First-principles data

When beta-Al2TiO5 (space group Cmcm) (+1.5% biaxial strain in the (100) plane) is calculated with r²SCAN, the static dielectric constant is 18.2.
We ran r²SCAN on LiNb3O8 (space group Cm) (at 4 GPa) and found that its static dielectric constant is 24.9. Experimentally, LiNb3O8 (P21/c) at ambient pressure has a static permittivity of 34 (ceramic, at microwave frequency).
When Ga7P5As2 (space group R3m) (fixed Al7P5As2 cell) is calculated with r²SCAN, the static dielectric constant is 12.1.
We ran r²SCAN on LuCaPO (space group R-3m) and found that its static dielectric constant is 18.8.
When CsCaP (space group P4/nmm) (at 2 GPa) is calculated with r²SCAN, the static dielectric constant is 10.4.
We ran GGA-PBEsol on Zn2Rb2OSe2 (space group C2/m) (uniaxial strain ε = -1% along [100]) and found that its static dielectric constant is 10.4.
When GaPt2Zr2Sb (space group I-42d) is calculated with GGA-PBEsol (remark: doubtful), the static dielectric constant is 21.6.
When orthorhombic TaLaO4 (uniaxial strain ε = -1% along [010]) is calculated with GGA-PBEsol, the static dielectric constant is 44.9. When unstrained TaLaO4 (monoclinic P21/c) is measured, the static permittivity is 21.2 (ceramic, 300 K, infrared reflectivity fit).
We ran GGA-PBEsol on Mg3Ta2O8 (space group R-3m) and found that its static dielectric constant is 8.1.
When Sr2ScSbO6 (space group Fm-3m) is calculated with r2SCAN+D3(BJ), the static dielectric constant is 30.4. Experimentally, Sr2ScSbO6 (tetragonal) has a static permittivity of 12.5 (at 1 MHz).
We ran r2SCAN+D3(BJ) on KGeO6I (space group P312) (uniaxial strain ε = +1.2% along [1-100]) and found that its static dielectric constant is 6.8.
We ran GGA-PBEsol on cubic diamond (C) and found that its static dielectric constant is 5.8. When it is measured, the static permittivity is 5.7 (cubic).
We ran r²SCAN on Ca4PbTe5 (space group I4/mmm) and found that its static dielectric constant is 25.9.
When Ga2Te5 (space group I4/m) (uniaxial strain ε = +2.4% along [001]) is calculated with r²SCAN, the static dielectric constant is 21.8.
We ran GGA-PBEsol on Li2LaInO4 (space group I-42m) and found that its static dielectric constant is 15.5.
We ran GGA-PBEsol on Ca5Se4Te (space group I4/m) (-3% biaxial strain in the (001) plane) and found that its static dielectric constant is 12.2.
We ran GGA-PBEsol on ZnGeN2 (space group R-3m) (remark: doubtful) and found that its static dielectric constant is 58.5.
When Li3AgCl4 (space group I-42m) is calculated with GGA-PBEsol, the static dielectric constant is 5.0.
When GaAgGeO4 (space group I-4) is calculated with r²SCAN, the static dielectric constant is 7.3.
When CsK2BiF6 (space group R3) (at 3 GPa) is calculated with GGA-PBEsol, the static dielectric constant is 6.1.
When YAg2CsCl6 (space group R-3) is calculated with r²SCAN, the static dielectric constant is 6.4.
We ran r²SCAN on KScSe2 (space group R3m) and found that its static dielectric constant is 12.6.
When InCd2NaSe4 (space group I-42m) is calculated with GGA-PBEsol (remark: doubtful), the static dielectric constant is 9.9.
We ran GGA-PBEsol on Ca4RbKCs2Sb4 (space group I4mm) and found that its static dielectric constant is 12.4.
We ran GGA-PBEsol on AgCa2O6I (space group R3) and found that its static dielectric constant is 9.2.
When SnMgNa2Br6 (space group R3) is calculated with GGA-PBEsol, the static dielectric constant is 12.6.
We ran LDA on K2TeO4 (space group I-42m) and found that its static dielectric constant is 4.0.
We ran r²SCAN on CuAuCs4As2 (space group C2/m) (at 2 gigapascals) (remark: doubtful) and found that its static dielectric constant is 11.5.
We ran GGA-PBEsol on SrCuInS3 (space group Cmcm) (remark: doubtful) and found that its static dielectric constant is 21.3.
We ran r²SCAN on Sr4O2IBr3 (space group Cm) and found that its static dielectric constant is 10.2.
When ilmenite NbLiO3 is calculated with r2SCAN+D3(BJ), the static dielectric constant is 20.5. Experiment gives NbLiO3 (R3c) a static permittivity of 28 (single crystal, along polar axis).
When WAl2O6 (space group P-31m) (-3.6% (0001) biaxial strain) is calculated with r2SCAN+D3(BJ)-ATM, the static dielectric constant is 20.0.